Within r2SCAN, orthorhombic Ba3OSb2 in Pbam, orthorhombic is found to have a calculated band-gap energy of 0.65 eV.
CrP2Se6 in R3 was studied in r2SCAN+rVV10, where its formation energy from the elements equals -0.28 eV atom⁻¹.
Within r2SCAN, Sr2Ru3O8 in C2/m is found to have an average volume per atom of 13.8 Å³/atom.
Within r2SCAN, orthorhombic Au3Ga2Y(100) surface in Pnma, orthorhombic is found to have a γ_surf of 0.98 J/m².
Co3Zn5 in Cmmm was studied in the RPA on formation and cohesion (on r2SCAN's orbitals), where its cohesive energy E_coh from ACFDT-RPA equals 2.16 eV atom⁻¹.
Within r2SCAN, monoclinic Al2Si4Ta3 in C2, monoclinic is found to have an average volume per atom of 15.0 Å³/atom.
Within r2SCAN, hexagonal MoN2Zn in P63mc, hexagonal is found to have a shear modulus of 125 GPa and a tensile modulus of 323 GPa.
Within r2SCAN, hexagonal GaHfPd2 in P63/mmc, hexagonal is found to have a crystal density of 11.42 g/cm^3, an E_hull (compound itself excluded from the hull) of 16 meV atom⁻¹, a cohesive energy (E_coh) of 5.13 eV atom⁻¹ and a DOS at E_F of 0.54 per eV per atom.
The (210) surface of B2 ScAl in Pm-3m was studied in PBEsol, where its γ_surf equals 1.64 J/m².
Within r2SCAN, tetragonal AlSi2Th2 in P4/mbm, tetragonal is found to have a formation energy from the elements of -0.60 eV atom⁻¹.
Within r2SCAN, Gd3ReO7 in Cmcm is found to have an average volume per atom of 13.2 Å³/atom. As measured, it has a volume of 13.27 Å³/atom (diffraction).
double perovskite La2O6PtZn was studied in r2SCAN, where its crystal density equals 8.34 g/cm^3, its E_hull (compound itself excluded from the hull) equals -35 meV atom⁻¹ and its cohesive energy (E_coh) equals 5.66 eV atom⁻¹.
Within r2SCAN+U, monoclinic Ba2CoO7Si2 is found to have a shear modulus of 33 GPa and a tensile modulus of 88 GPa.
Within r2SCAN, monoclinic Ba2Bi2O5 in P21/c, monoclinic is found to have a shear modulus of 25 GPa and a tensile modulus of 64 GPa.
Within r2SCAN, tetragonal Co8Fe(411) surface in I4/mmm, tetragonal is found to have a γ_surf of 2.64 J/m².
cubic Eu3InO in Pm-3m, cubic was studied in r2SCAN (remark: the magnetic order is undecided), where its net magnetic moment μ equals 0.00 μ_B/atom.
Within PBEsol, Nb3AlC2 in P63/mmc is found to have a shear modulus of 147.6 GPa and a tensile modulus of 360 GPa.
triclinic Gd(C6H4O3N)(SO4)·2H2O(001) surface in P-1, triclinic was studied in r2SCAN+rVV10 (remark: perhaps lowered by a distortion), where its γ_surf equals 0.31 J/m².
Within r2SCAN, tetragonal MoPd8(100) surface in I4/mmm, tetragonal is found to have an electron work function of 4.81 eV.
orthorhombic AuCaTl in Pnma, orthorhombic was studied in the RPA on formation and cohesion (on r2SCAN's orbitals), where its ΔE_f^RPA equals -0.508 eV atom⁻¹ and its cohesive energy E_coh from ACFDT-RPA equals 2.86 eV atom⁻¹.
Within r2SCAN, orthorhombic Co5InLa12 in Immm, orthorhombic is found to have a net magnetic moment μ of 0.04 μ_B/atom.
tetragonal GaIrZr4 in P4/mcc, tetragonal was studied in PBEsol, where its shear modulus equals 29 GPa and its tensile modulus equals 82 GPa.
AgAlGeTe4 in I-4 was studied in an optimally tuned hybrid with spin-orbit coupling, where its calculated band-gap energy equals 1.13 eV.
TiSn4O10 in P-1 was studied in AMSET (on r2SCAN's bands), where its electron drift mobility in the PV cell equals 9.7 cm² V⁻¹ s⁻¹ and its hole mobility μ_p in the solar cell equals 15.7 cm² V⁻¹ s⁻¹.
cubic N4Ta2Zn in Fd-3m, cubic was studied in HSE06, where its net magnetic moment μ equals 0.00 μ_B/atom.
Within r2SCAN, hexagonal Al3FeNb2(10-10) surface in P63/mmc, hexagonal is found to have an electron work function of 4.13 eV.
Within r2SCAN, the (103) surface of CaAu2Cd5 in Immm is found to have an electron work function of 3.87 eV.
monoclinic Fe7Ga3 in C2/m, monoclinic was studied in r2SCAN+DMFT at 600 K with a fixed double counting, where its share of the density of states projected onto magnetic ions at the poorer gap edge in dynamical mean-field theory (0 if there is no gap or a wide band sets it) equals 0.00 % and its average long-lived magnetic moment of the Fe atoms from DMFT equals 1.71 μ_B.
Within r2SCAN, orthorhombic EuIn2Ir in Cmcm, orthorhombic is found to have a crystal density of 10.36 g/cm^3, an E_hull (compound itself excluded from the hull) of -29 meV atom⁻¹, a cohesive energy (E_coh) of 4.12 eV atom⁻¹ and a DOS at E_F of 0.74 per eV per atom.
orthorhombic Al4BaS7 in Pmn21, orthorhombic was studied in r2SCAN, where its crystal density equals 2.82 g/cm^3, its E_hull (compound itself excluded from the hull) equals -1 meV atom⁻¹ and its cohesive energy (E_coh) equals 4.62 eV atom⁻¹.
Within derived from r2SCAN and from AFQMC on cohesion (with the RPA's size correction), α-B6O is found to have an AFQMC cohesive energy per unit volume of 0.859 eV/Å³.
Within HSE06, trigonal CdO6PdSe in P-31c, trigonal is found to have a calculated band-gap energy of 3.30 eV.